Relaxed structures from a DFT study of Ti on Hf's site in HfZrO4 (Cmmm)

They can include metastable forms and reference structures, such as a clean host or a free molecule. Learned potentials proposed many of the starting structures, and made any amorphous part.

A periodic cell (Hf23O96TiZr24, charge -1, atomic moments summing to 0.9 μB), relaxed in r2SCAN with forces of up to 0.11 eV/Å left:
144
Lattice="-13.71 0 0 -6.855 -6.8707 9.7154 -6.855 6.8707 9.7154" pbc="T T T"
O -11.666 0 -0.001
O -8.947 0 0
Hf -6.855 0 0
O -4.763 0 -0.001
O -2.044 0 0
Zr -10.318 0 1.606
Zr -3.394 0 1.606
O -15.796 0 3.244
Hf -13.71 0 3.185
O -11.623 0.001 3.245
O -8.939 0 3.226
Hf -6.855 0 3.24
O -4.771 0 3.226
Zr -13.71 -3.43 4.857
O -10.281 -2.113 4.855
O -3.429 -2.113 4.855
O -13.71 -1.327 4.859
O -6.855 -1.322 4.855
Zr -10.273 0 4.851
Zr -3.437 0 4.85
O -13.71 1.328 4.86
O -6.855 1.322 4.855
O -10.281 2.113 4.855
O -3.429 2.113 4.855
Zr -13.71 3.431 4.857
Hf -17.139 -3.433 6.476
O -15.058 -3.437 6.48
O -12.362 -3.437 6.48
Hf -10.281 -3.433 6.476
O -8.206 -3.424 6.468
O -5.505 -3.425 6.469
O -15.793 0 6.471
Hf -13.71 0 6.459
O -11.627 0 6.471
O -8.938 0 6.478
Hf -6.855 0 6.489
O -4.772 0 6.477
Hf -17.139 3.434 6.476
O -15.058 3.438 6.48
O -12.362 3.437 6.48
Hf -10.281 3.434 6.476
O -8.206 3.424 6.468
O -5.505 3.425 6.469
O -13.71 -5.547 8.099
O -6.856 -5.528 8.069
O -17.143 -4.755 8.096
O -10.276 -4.755 8.096
Zr -6.855 -3.468 8.099
Zr -13.71 -3.433 8.095
O -17.132 -2.111 8.094
O -10.289 -2.111 8.094
O -13.71 -1.323 8.094
O -6.855 -1.319 8.095
Zr -17.135 0 8.093
Zr -10.285 0 8.093
O -13.71 1.323 8.095
O -6.855 1.319 8.095
O -17.131 2.111 8.094
O -10.289 2.111 8.094
Zr -13.71 3.433 8.095
Zr -6.855 3.469 8.099
O -17.143 4.755 8.096
O -10.277 4.755 8.096
O -13.71 5.547 8.099
O -6.856 5.528 8.068
Ti -6.855 -6.87 9.714
O -19.214 -3.42 9.715
Hf -17.142 -3.433 9.715
O -15.056 -3.434 9.715
O -12.364 -3.434 9.715
Hf -10.278 -3.433 9.715
O -8.206 -3.42 9.715
O -18.476 0 9.715
O -15.79 0 9.715
Hf -13.71 0 9.715
O -11.63 0 9.715
O -8.944 0 9.715
Hf -6.855 0 9.716
O -19.214 3.421 9.715
Hf -17.142 3.433 9.715
O -15.057 3.435 9.715
O -12.364 3.434 9.715
Hf -10.278 3.433 9.715
O -8.206 3.421 9.715
O -13.71 -5.547 11.332
O -17.144 -4.755 11.334
O -10.277 -4.755 11.334
Zr -20.565 -3.468 11.331
Zr -13.71 -3.433 11.335
O -17.131 -2.111 11.336
O -10.289 -2.111 11.336
O -20.565 -1.318 11.336
O -13.71 -1.323 11.336
Zr -17.135 0 11.338
Zr -10.285 0 11.338
O -20.565 1.318 11.336
O -13.71 1.323 11.336
O -17.131 2.111 11.336
O -10.289 2.111 11.336
Zr -13.71 3.433 11.335
Zr -20.565 3.469 11.331
O -17.144 4.755 11.334
O -10.277 4.755 11.334
O -13.71 5.547 11.332
O -20.564 -5.526 11.362
O -20.564 5.526 11.364
Hf -20.565 0 12.941
O -21.916 -3.424 12.962
O -19.214 -3.424 12.962
Hf -17.139 -3.433 12.954
O -15.058 -3.437 12.95
O -12.362 -3.437 12.95
Hf -10.281 -3.433 12.954
O -22.648 0 12.953
O -18.482 0 12.953
O -15.793 0 12.96
Hf -13.71 0 12.972
O -11.627 0 12.959
O -21.916 3.424 12.962
O -19.214 3.423 12.962
Hf -17.139 3.433 12.954
O -15.058 3.437 12.95
O -12.362 3.437 12.95
Hf -10.281 3.433 12.954
Zr -13.71 -3.43 14.573
O -23.991 -2.113 14.575
O -17.139 -2.113 14.575
O -20.565 -1.322 14.575
O -13.71 -1.327 14.571
Zr -23.984 0 14.58
Zr -17.147 0 14.58
O -20.565 1.322 14.575
O -13.71 1.328 14.571
O -23.991 2.113 14.575
O -17.139 2.113 14.575
Zr -13.71 3.43 14.573
O -22.649 0 16.204
Hf -20.565 0 16.19
O -18.481 0 16.204
O -15.796 0 16.186
Hf -13.71 0 16.244
O -11.624 0 16.186
Zr -24.025 0 17.824
Zr -17.102 0 17.824

A periodic cell (Hf11O48TiZr12, charge -1, net moment 1 μB), relaxed in HSE06 with forces of up to 0.12 eV/Å left:
72
Lattice="6.855 -6.8707 0 -6.855 -6.8707 0 0 0 -9.7154" pbc="T T T"
Hf -3.426 -10.305 -9.711
O -1.337 -10.292 -9.712
O 1.34 -10.293 -9.712
O -4.808 -6.87 -9.712
O -2.112 -6.87 -9.711
Hf 0.001 -6.87 -9.711
O 2.113 -6.87 -9.713
O 4.811 -6.87 -9.711
Hf -3.426 -3.434 -9.711
O -1.338 -3.446 -9.712
O 1.34 -3.447 -9.713
O 0.002 -12.399 -8.071
Zr 0.001 -10.348 -8.097
O -3.44 -8.977 -8.092
O 3.441 -8.977 -8.092
O 0.002 -8.201 -8.095
Zr -3.473 -6.87 -8.106
Zr 3.472 -6.869 -8.107
O 0.001 -5.539 -8.095
O -3.439 -4.763 -8.093
O 3.441 -4.763 -8.093
Zr 0.001 -3.391 -8.097
O 0.002 -1.342 -8.067
O -1.338 -10.296 -6.471
O 1.34 -10.296 -6.471
Hf -6.854 -6.87 -6.512
O -4.757 -6.869 -6.463
O -2.1 -6.87 -6.487
Hf 0.001 -6.869 -6.484
O 2.103 -6.87 -6.487
O 4.759 -6.869 -6.464
Hf -3.427 -3.435 -6.474
O -1.338 -3.445 -6.471
O 1.34 -3.446 -6.47
Hf 3.428 -3.435 -6.474
O 0.001 -12.403 -4.854
Zr 0.001 -10.321 -4.855
O -3.427 -8.976 -4.854
O 3.429 -8.976 -4.854
O 0.002 -8.197 -4.854
Zr -3.411 -6.87 -4.856
Zr 3.414 -6.869 -4.855
O 0.001 -5.543 -4.854
O -3.427 -4.764 -4.854
O 3.43 -4.763 -4.854
Zr 0.001 -3.418 -4.855
O 0.001 -1.337 -4.854
Hf -3.426 -10.306 -3.235
O -1.338 -10.295 -3.238
O 1.34 -10.296 -3.237
Hf -6.853 -6.87 -3.2
O -4.756 -6.87 -3.245
O -2.101 -6.87 -3.222
Hf 0.002 -6.869 -3.225
O 2.104 -6.869 -3.221
O 4.758 -6.87 -3.246
Hf -3.426 -3.435 -3.235
O -1.338 -3.444 -3.238
O 1.34 -3.444 -3.238
O 0 -12.401 -1.637
Zr 0.001 -10.348 -1.613
O -3.439 -8.977 -1.616
O 3.442 -8.977 -1.616
O 0.001 -8.201 -1.614
Zr -3.469 -6.87 -1.602
Zr 3.475 -6.869 -1.601
O 0 -5.538 -1.613
O -3.438 -4.762 -1.616
O 3.442 -4.762 -1.616
Zr 0.002 -3.392 -1.612
O 0 -1.339 -1.639
Ti -6.853 -6.869 0.001

A periodic cell (Hf11O48TiZr12, charge -2, net moment 2 μB), relaxed in HSE06:
72
Lattice="6.855 -6.8707 0 -6.855 -6.8707 0 0 0 -9.7154" pbc="T T T"
O -4.707 -6.872 -9.713
Zr -0.004 -10.348 -8.097
O -3.433 -8.983 -8.094
O 3.439 -8.982 -8.095
O -0.001 -8.196 -8.095
Zr -3.458 -6.872 -8.116
Zr 3.468 -6.872 -8.115
O -0.001 -5.549 -8.095
O -3.434 -4.761 -8.094
O 3.438 -4.762 -8.095
Zr -0.004 -3.396 -8.098
O -0.001 -12.349 -8.007
O -0.002 -1.395 -8.006
O -1.344 -10.279 -6.466
O 1.346 -10.274 -6.467
Hf -6.852 -6.872 -6.525
O -4.748 -6.872 -6.47
O -2.092 -6.872 -6.472
Hf 0.003 -6.872 -6.487
O 2.095 -6.872 -6.476
O 4.752 -6.872 -6.472
O -1.344 -3.465 -6.467
O 1.346 -3.47 -6.467
Hf -3.429 -3.436 -6.475
Hf 3.426 -3.437 -6.476
O 0.001 -12.399 -4.858
Zr 0.001 -10.326 -4.858
O -3.439 -8.978 -4.859
O 3.441 -8.978 -4.857
O 0.001 -8.201 -4.858
Zr -3.412 -6.872 -4.86
Zr 3.413 -6.872 -4.856
O 0.001 -5.543 -4.858
O -3.439 -4.766 -4.859
O 3.441 -4.766 -4.857
Zr 0.001 -3.418 -4.858
O 0.001 -1.345 -4.858
Hf -3.424 -10.307 -3.24
O -1.344 -10.275 -3.249
O 1.346 -10.279 -3.249
O -4.75 -6.872 -3.244
O -2.094 -6.872 -3.241
Hf -0.002 -6.872 -3.229
O 2.094 -6.872 -3.244
O 4.75 -6.872 -3.246
O -1.344 -3.47 -3.249
O 1.346 -3.465 -3.25
Hf -3.424 -3.437 -3.241
Hf -0.002 -0.002 -3.191
O 0.003 -12.349 -1.71
O 0.003 -1.395 -1.709
Zr 0.005 -10.348 -1.619
O -3.436 -8.982 -1.621
O 3.436 -8.983 -1.622
O 0.002 -8.196 -1.622
Zr -3.466 -6.872 -1.602
Zr 3.46 -6.872 -1.6
O 0.003 -5.548 -1.621
O -3.437 -4.762 -1.621
O 3.435 -4.761 -1.623
Zr 0.005 -3.396 -1.619
O -1.343 -10.294 -0.001
O 1.344 -10.293 0
O -2.09 -6.871 -0.001
Hf 0.001 -6.872 -0.001
O 2.092 -6.873 0.001
O 4.709 -6.872 -0.004
O -1.343 -3.451 -0.001
O 1.344 -3.451 0
Hf -3.427 -3.437 0
Hf 3.428 -3.437 0
Ti 0.001 -0.001 0

A periodic cell (Hf11O48TiZr12, charge -4, net moment 4 μB), relaxed in HSE06 with forces of up to 0.16 eV/Å left:
72
Lattice="6.855 -6.8707 0 -6.855 -6.8707 0 0 0 -9.7154" pbc="T T T"
O 1.325 -10.305 -9.713
Hf 3.41 -10.316 -9.712
O -2.038 -6.883 -9.656
Hf 0.003 -6.882 -9.713
O 2.106 -6.876 -9.712
O 1.444 -3.514 -9.702
O -4.803 -6.904 -9.624
Zr -3.457 -6.879 -8.161
Zr -0.003 -3.392 -8.166
Zr 0 -10.359 -8.089
O -3.394 -9.001 -8.093
O 3.419 -8.985 -8.089
O 0.032 -8.209 -8.085
Zr 3.484 -6.876 -8.115
O 0.027 -5.557 -8.099
O -3.464 -4.761 -8.09
O 3.489 -4.774 -8.086
O -0.033 -12.359 -7.993
O -0.042 -1.384 -7.988
O -1.331 -10.266 -6.464
O 1.344 -10.296 -6.466
Hf -6.821 -6.878 -6.511
O -4.758 -6.89 -6.47
O -2.07 -6.866 -6.472
Hf -0.011 -6.864 -6.484
O 2.104 -6.865 -6.482
O 4.752 -6.888 -6.466
Hf -3.402 -3.454 -6.477
Hf 3.413 -3.438 -6.48
O -1.364 -3.485 -6.436
O 1.374 -3.454 -6.444
O -0.028 -12.391 -4.861
Zr 0.004 -10.327 -4.857
O -3.405 -8.991 -4.856
O 3.42 -8.982 -4.859
O 0.034 -8.204 -4.858
Zr 3.421 -6.881 -4.861
O 0.036 -5.548 -4.859
O -3.457 -4.767 -4.856
O 3.47 -4.777 -4.86
Zr 0.004 -3.417 -4.859
O -0.028 -1.343 -4.861
Zr -3.399 -6.881 -4.84
O -4.804 -6.887 -3.345
O -2.04 -6.861 -3.299
O -1.362 -3.483 -3.273
O 1.377 -3.465 -3.28
O -1.332 -10.273 -3.245
O 1.344 -10.291 -3.249
Hf -6.84 -6.879 -3.189
Hf 0.001 -6.864 -3.23
O 2.11 -6.865 -3.238
O 4.746 -6.89 -3.248
Hf -3.399 -3.448 -3.237
Hf 3.415 -3.446 -3.239
O -0.013 -12.364 -1.703
O -0.012 -1.391 -1.726
Zr 0.01 -10.356 -1.625
O -3.411 -8.999 -1.626
O 3.412 -8.984 -1.625
O 0.027 -8.209 -1.625
Zr -3.467 -6.876 -1.597
Zr 3.465 -6.879 -1.594
O 0.028 -5.56 -1.612
O -3.482 -4.761 -1.627
O 3.481 -4.776 -1.628
Zr 0.011 -3.398 -1.549
Hf -3.398 -10.311 -0.003
O -1.312 -10.29 -0.003
O 4.732 -6.899 -0.004
O -1.432 -3.531 -0.011
Ti 0.008 -0.033 -0.001

A periodic cell (Hf11O48TiZr12, charge +1, net moment 1 μB), relaxed in HSE06 with forces of up to 0.12 eV/Å left:
72
Lattice="6.855 -6.8707 0 -6.855 -6.8707 0 0 0 -9.7154" pbc="T T T"
O -1.33 -10.303 -9.691
O 1.331 -10.302 -9.692
O -4.878 -6.863 -9.698
O 4.88 -6.863 -9.697
Hf -3.423 -3.438 -9.713
Hf 3.425 -3.438 -9.713
O 0.001 -12.418 -8.171
O 0.001 -1.285 -8.202
Zr 0.001 -10.15 -8.097
O -3.431 -8.972 -8.097
O 3.433 -8.972 -8.097
O 0.001 -8.145 -8.096
Zr -3.456 -6.869 -8.106
Zr 3.458 -6.869 -8.105
O 0.001 -5.518 -8.099
O -3.428 -4.766 -8.095
O 3.43 -4.766 -8.095
Zr 0.001 -3.413 -8.112
O -1.327 -10.326 -6.497
O 1.329 -10.327 -6.497
O -4.791 -6.858 -6.489
O -2.102 -6.86 -6.488
O 2.104 -6.86 -6.489
O 4.792 -6.858 -6.489
Hf 0.001 -6.819 -6.464
Hf -3.423 -3.436 -6.48
O -1.324 -3.401 -6.478
O 1.326 -3.402 -6.478
Hf 3.425 -3.436 -6.479
Hf 0.001 -0.133 -6.446
O 0.001 -12.448 -4.876
Zr 0.001 -10.336 -4.865
O -3.416 -8.972 -4.861
O 3.417 -8.971 -4.861
O 0.002 -8.214 -4.877
Zr -3.413 -6.864 -4.857
Zr 3.415 -6.865 -4.857
O -3.417 -4.761 -4.855
O 3.418 -4.761 -4.855
O 0.001 -5.55 -4.83
Zr 0.001 -3.461 -4.846
O 0.001 -1.342 -4.821
Hf 0.001 -13.694 -3.225
Hf -3.423 -10.298 -3.235
O -1.32 -10.341 -3.229
O 1.322 -10.341 -3.229
Hf 3.425 -10.298 -3.235
O -4.774 -6.87 -3.244
O -2.106 -6.882 -3.223
Hf 0.001 -6.936 -3.234
O 2.107 -6.882 -3.223
O 4.775 -6.87 -3.244
O -1.331 -3.423 -3.228
O 1.333 -3.423 -3.228
Zr 0.001 -10.349 -1.593
O -3.437 -8.971 -1.611
O 3.439 -8.971 -1.611
O 0 -8.222 -1.595
Zr -3.464 -6.866 -1.614
Zr 3.466 -6.865 -1.614
O 0.001 -5.553 -1.64
O -3.444 -4.765 -1.619
O 3.446 -4.765 -1.619
Zr 0.001 -3.484 -1.619
O 0.001 -12.486 -1.518
O 0.001 -1.306 -1.538
Ti 0.001 -0.142 -0.124
O -2.118 -6.86 -0.004
O 2.119 -6.86 -0.005
Hf 0.001 -6.832 -0.013
O -1.332 -3.454 -0.008
O 1.334 -3.454 -0.008

A periodic cell (Hf11O48TiZr12, charge +2), relaxed in DD-RSH-CAM with forces of up to 0.30 eV/Å left:
72
Lattice="6.855 -6.8707 0 -6.855 -6.8707 0 0 0 -9.7154" pbc="T T T"
O -1.318 -10.329 -9.686
O -2.202 -6.862 -9.709
O 4.785 -6.85 -9.705
O -5.395 -6.342 -9.063
O 0.389 -12.569 -8.324
O -0.132 -1.326 -8.207
Zr 0.056 -10.183 -8.123
O 3.416 -8.96 -8.106
O -3.469 -8.934 -8.126
O 0.004 -8.182 -8.105
Zr 3.374 -6.859 -8.089
O -0.023 -5.557 -8.106
O 3.41 -4.754 -8.104
O -3.383 -4.74 -8.079
Zr -0.008 -3.439 -8.116
Zr -3.393 -6.823 -8.016
O -1.307 -10.377 -6.542
Hf -3.429 -10.29 -6.494
O 1.335 -10.321 -6.491
Hf 3.443 -10.279 -6.473
O -2.116 -6.85 -6.481
O 2.108 -6.864 -6.472
Hf 0.022 -6.844 -6.463
O 4.786 -6.833 -6.519
O -1.318 -3.416 -6.47
O 1.324 -3.403 -6.492
Hf -0.004 -0.164 -6.456
O -4.776 -6.911 -6.449
O 0.011 -12.473 -4.883
Zr -0.006 -10.36 -4.88
O -3.402 -8.967 -4.867
O 3.435 -8.959 -4.851
O 0.006 -8.227 -4.891
Zr -3.488 -6.859 -4.885
Zr 3.492 -6.851 -4.869
O -3.428 -4.759 -4.861
O 3.422 -4.749 -4.869
Zr 0.002 -3.477 -4.853
O 0.024 -5.569 -4.85
O 0.009 -1.349 -4.841
Hf 0.083 -6.956 -3.261
O -2.048 -6.876 -3.303
O 2.133 -6.879 -3.251
Hf 0.021 -13.706 -3.213
O 1.313 -10.35 -3.237
Hf -3.427 -10.295 -3.25
O -1.326 -10.344 -3.246
Hf 3.421 -10.291 -3.243
O -4.729 -6.868 -3.208
O 4.784 -6.872 -3.236
O -1.327 -3.434 -3.235
O 1.331 -3.43 -3.233
Zr -3.222 -6.854 -1.779
Zr -0.016 -10.375 -1.612
O 3.445 -8.968 -1.621
O -3.445 -8.933 -1.606
O -0.044 -8.218 -1.615
Zr 3.422 -6.858 -1.643
O -0.025 -5.582 -1.647
O -3.443 -4.787 -1.617
O 3.437 -4.754 -1.628
Zr 0.004 -3.503 -1.626
O -0.061 -12.506 -1.532
O 0.017 -1.31 -1.507
Ti 6.611 -7.039 -0.103
Hf -3.427 -10.3 -0.003
O 1.339 -10.268 -0.026
Hf -0.002 -6.857 -0.023
O 2.085 -6.863 -0.021
O -1.328 -3.475 -0.027
O 1.326 -3.467 -0.011
Hf -3.416 -3.431 -0.005

A periodic cell (Hf11O48TiZr12, charge -1, net moment 1 μB), relaxed in DD-RSH-CAM with forces of up to 0.13 eV/Å left:
72
Lattice="6.855 -6.8707 0 -6.855 -6.8707 0 0 0 -9.7154" pbc="T T T"
Hf -3.426 -10.305 -9.711
O -1.332 -10.295 -9.711
O 1.335 -10.295 -9.712
Ti -6.853 -6.869 -9.714
O -4.799 -6.87 -9.712
O -2.116 -6.87 -9.712
Hf 0.001 -6.87 -9.711
O 2.118 -6.87 -9.713
O 4.802 -6.87 -9.712
Hf -3.426 -3.434 -9.711
O -1.332 -3.444 -9.712
O 1.335 -3.444 -9.712
O 0.002 -12.402 -8.068
Zr 0.001 -10.351 -8.097
O -3.439 -8.98 -8.092
O 3.44 -8.98 -8.092
O 0.002 -8.199 -8.095
Zr -3.472 -6.87 -8.106
Zr 3.472 -6.869 -8.107
O 0.001 -5.541 -8.095
O -3.438 -4.76 -8.093
O 3.44 -4.76 -8.092
Zr 0.001 -3.388 -8.096
O 0.002 -1.339 -8.064
O -1.333 -10.297 -6.471
O 1.335 -10.297 -6.47
Hf -6.854 -6.87 -6.509
O -4.752 -6.869 -6.464
O -2.105 -6.87 -6.485
Hf 0.001 -6.869 -6.485
O 2.108 -6.87 -6.485
O 4.754 -6.869 -6.465
Hf -3.427 -3.435 -6.474
O -1.333 -3.443 -6.47
O 1.336 -3.444 -6.469
Hf 3.428 -3.435 -6.474
O 0.001 -12.403 -4.854
Zr 0.001 -10.321 -4.855
O -3.426 -8.979 -4.854
O 3.428 -8.979 -4.854
O 0.002 -8.194 -4.854
Zr -3.414 -6.87 -4.856
Zr 3.416 -6.869 -4.855
O 0.001 -5.546 -4.854
O -3.426 -4.761 -4.854
O 3.429 -4.761 -4.854
Zr 0.002 -3.419 -4.855
O 0.001 -1.336 -4.854
Hf -3.426 -10.306 -3.235
O -1.333 -10.296 -3.238
O 1.336 -10.297 -3.238
Hf -6.853 -6.87 -3.203
O -4.751 -6.87 -3.245
O -2.106 -6.87 -3.224
Hf 0.002 -6.869 -3.224
O 2.109 -6.87 -3.223
O 4.753 -6.87 -3.245
Hf -3.426 -3.435 -3.235
O -1.333 -3.443 -3.238
O 1.336 -3.443 -3.238
O 0 -12.404 -1.64
Zr 0.001 -10.351 -1.613
O -3.438 -8.98 -1.616
O 3.441 -8.98 -1.616
O 0.001 -8.199 -1.614
Zr -3.469 -6.87 -1.602
Zr 3.474 -6.869 -1.601
O 0 -5.54 -1.614
O -3.438 -4.759 -1.616
O 3.441 -4.759 -1.616
Zr 0.001 -3.389 -1.613
O 0.001 -1.336 -1.642

A periodic cell (Hf11O48TiZr12, charge -2, net moment 2 μB), relaxed in DD-RSH-CAM with forces of up to 0.13 eV/Å left:
72
Lattice="6.855 -6.8707 0 -6.855 -6.8707 0 0 0 -9.7154" pbc="T T T"
Zr -0.002 -10.349 -8.095
O -3.434 -8.986 -8.094
O 3.435 -8.986 -8.095
O -0.001 -8.193 -8.094
Zr -3.453 -6.872 -8.116
Zr 3.455 -6.872 -8.113
O 0 -5.552 -8.094
O -3.434 -4.758 -8.094
O 3.435 -4.758 -8.095
Zr -0.002 -3.395 -8.095
O -0.004 -12.344 -7.983
O -0.004 -1.4 -7.983
O -1.34 -10.278 -6.466
O 1.343 -10.274 -6.466
O -4.743 -6.872 -6.473
O -2.096 -6.872 -6.469
Hf 0.002 -6.872 -6.486
O 2.096 -6.872 -6.468
O 4.743 -6.872 -6.476
O -1.34 -3.466 -6.466
O 1.342 -3.47 -6.466
Hf -3.428 -3.436 -6.475
Hf 3.426 -3.437 -6.475
Hf 0.001 -0.001 -6.516
O 0.001 -12.396 -4.858
Zr 0.001 -10.323 -4.858
O -3.44 -8.981 -4.859
O 3.441 -8.981 -4.857
O 0.001 -8.198 -4.858
Zr -3.414 -6.872 -4.86
Zr 3.415 -6.872 -4.855
O 0.001 -5.546 -4.858
O -3.44 -4.763 -4.859
O 3.441 -4.763 -4.857
Zr 0.001 -3.421 -4.858
O 0.001 -1.348 -4.858
O -1.341 -3.47 -3.251
Hf -3.425 -10.307 -3.241
O -1.341 -10.274 -3.25
O 1.341 -10.278 -3.249
O -4.742 -6.872 -3.24
O -2.094 -6.872 -3.248
Hf 0 -6.872 -3.23
O 2.097 -6.872 -3.248
O 4.744 -6.872 -3.243
O 1.341 -3.466 -3.25
Hf -3.425 -3.437 -3.241
Hf 0 -0.002 -3.199
O 0.006 -12.344 -1.733
O 0.006 -1.4 -1.733
Zr 0.004 -10.349 -1.621
O -3.433 -8.986 -1.621
O 3.436 -8.986 -1.622
O 0.002 -8.193 -1.622
Zr -3.454 -6.872 -1.603
Zr 3.454 -6.872 -1.6
O 0.002 -5.551 -1.622
O -3.434 -4.758 -1.621
O 3.435 -4.758 -1.622
Zr 0.004 -3.395 -1.621
O -1.337 -10.301 0.001
O 1.339 -10.301 -0.001
O -4.681 -6.872 -0.001
O -2.088 -6.871 0
Hf 0.001 -6.872 -0.001
O 2.09 -6.873 -0.001
O 4.683 -6.872 0
Hf -3.427 -3.437 0
O -1.337 -3.443 0
O 1.339 -3.443 -0.001
Hf 3.428 -3.437 -0.001
Ti 0.001 -0.001 0

A periodic cell (Hf11O48TiZr12, charge -4, net moment 4 μB), relaxed in DD-RSH-CAM with forces of up to 0.18 eV/Å left:
72
Lattice="6.855 -6.8707 0 -6.855 -6.8707 0 0 0 -9.7154" pbc="T T T"
O 1.322 -10.309 -9.714
Hf -0.006 -6.882 -9.712
O 2.099 -6.879 -9.714
O 1.438 -3.505 -9.704
Hf -3.442 -3.45 -9.713
O -4.761 -6.895 -9.614
O -2.046 -6.882 -9.632
Zr 0 -3.393 -8.162
Zr 0.001 -10.359 -8.089
O -3.395 -9.005 -8.091
O 3.416 -8.987 -8.091
O 0.031 -8.207 -8.084
Zr -3.456 -6.879 -8.149
Zr 3.474 -6.877 -8.116
O 0.029 -5.562 -8.097
O -3.46 -4.757 -8.087
O 3.48 -4.774 -8.085
O -0.028 -12.355 -7.977
O -0.034 -1.392 -7.98
O -1.327 -10.267 -6.463
O 1.34 -10.294 -6.465
Hf -6.826 -6.884 -6.512
O -4.754 -6.89 -6.471
O -2.074 -6.868 -6.466
Hf -0.012 -6.865 -6.482
O 2.105 -6.867 -6.477
O 4.744 -6.889 -6.471
Hf -3.401 -3.451 -6.477
Hf 3.414 -3.439 -6.479
O -1.361 -3.485 -6.433
O 1.372 -3.456 -6.439
O -0.028 -12.397 -4.863
Zr 0.005 -10.328 -4.857
O -3.408 -8.995 -4.857
O 3.421 -8.982 -4.859
O 0.037 -8.204 -4.858
Zr 3.423 -6.88 -4.862
O 0.039 -5.552 -4.859
O -3.458 -4.762 -4.856
O 3.469 -4.776 -4.86
Zr 0.005 -3.421 -4.858
O -0.028 -1.342 -4.863
Zr -3.404 -6.88 -4.839
O -4.802 -6.889 -3.354
O 1.34 -10.287 -3.25
O -2.038 -6.864 -3.327
O -1.36 -3.479 -3.279
O 1.374 -3.465 -3.283
O -1.328 -10.275 -3.249
Hf -6.839 -6.883 -3.194
Hf -0.002 -6.866 -3.231
O 2.112 -6.866 -3.24
O 4.74 -6.89 -3.246
Hf -3.399 -3.447 -3.236
Hf 3.414 -3.445 -3.239
O -0.008 -12.355 -1.729
O -0.008 -1.392 -1.729
Zr 0.008 -10.358 -1.627
O -3.405 -9.005 -1.625
O 3.412 -8.985 -1.623
O 0.019 -8.206 -1.625
Zr -3.45 -6.878 -1.61
Zr 3.461 -6.879 -1.593
O 0.019 -5.564 -1.611
O -3.471 -4.756 -1.629
O 3.473 -4.775 -1.628
Zr 0.008 -3.395 -1.552
Hf -3.402 -10.312 -0.002
O -1.309 -10.298 -0.002
O 4.71 -6.892 -0.001
O -1.427 -3.517 -0.004
Ti 0.016 -0.018 0

A periodic cell (Hf11O48TiZr12, charge +1, net moment 1 μB), relaxed in DD-RSH-CAM with forces of up to 0.15 eV/Å left:
72
Lattice="6.855 -6.8707 0 -6.855 -6.8707 0 0 0 -9.7154" pbc="T T T"
O -1.324 -10.293 -9.689
O 1.325 -10.292 -9.69
O -4.88 -6.868 -9.701
O 4.882 -6.869 -9.701
Hf -3.425 -3.439 -9.713
Hf 3.426 -3.44 -9.713
O 0.001 -12.415 -8.174
O 0.001 -1.279 -8.206
Zr 0.001 -10.131 -8.096
O -3.432 -8.975 -8.097
O 3.434 -8.975 -8.097
O 0.001 -8.135 -8.097
Zr -3.463 -6.87 -8.107
Zr 3.464 -6.87 -8.106
O 0.001 -5.519 -8.098
O -3.434 -4.765 -8.095
O 3.436 -4.765 -8.095
Zr 0.001 -3.413 -8.114
O -1.321 -10.317 -6.498
O 1.323 -10.318 -6.498
O -4.79 -6.863 -6.489
O -2.109 -6.86 -6.49
O 2.11 -6.859 -6.49
O 4.792 -6.863 -6.489
Hf 0.001 -6.815 -6.462
Hf -3.425 -3.437 -6.481
O -1.319 -3.401 -6.478
O 1.321 -3.402 -6.478
Hf 3.427 -3.437 -6.48
Hf 0.001 -0.14 -6.441
O 0.001 -12.455 -4.874
Zr 0.001 -10.337 -4.866
O -3.417 -8.975 -4.86
O 3.418 -8.975 -4.86
O 0.001 -8.211 -4.875
Zr -3.414 -6.865 -4.858
Zr 3.416 -6.866 -4.858
O -3.419 -4.76 -4.857
O 3.42 -4.76 -4.857
O 0.001 -5.551 -4.832
Zr 0.001 -3.463 -4.845
O 0.001 -1.341 -4.82
Hf 0.001 -13.696 -3.22
Hf -3.422 -10.301 -3.235
O -1.314 -10.342 -3.229
O 1.316 -10.342 -3.228
Hf 3.424 -10.301 -3.235
O -4.77 -6.871 -3.244
O -2.112 -6.882 -3.225
Hf 0.001 -6.934 -3.235
O 2.114 -6.882 -3.224
O 4.772 -6.871 -3.244
O -1.327 -3.425 -3.228
O 1.328 -3.425 -3.228
Zr 0.001 -10.349 -1.59
O -3.438 -8.975 -1.613
O 3.44 -8.975 -1.613
O 0 -8.217 -1.595
Zr -3.466 -6.867 -1.614
Zr 3.468 -6.867 -1.614
O 0.001 -5.553 -1.64
O -3.445 -4.763 -1.619
O 3.447 -4.763 -1.619
Zr 0.001 -3.483 -1.618
O 0.001 -12.494 -1.512
O 0.001 -1.303 -1.531
Ti 0.001 -0.145 -0.125
O -2.125 -6.86 -0.004
O 2.127 -6.86 -0.004
Hf 0.001 -6.826 -0.015
O -1.328 -3.456 -0.008
O 1.33 -3.456 -0.008
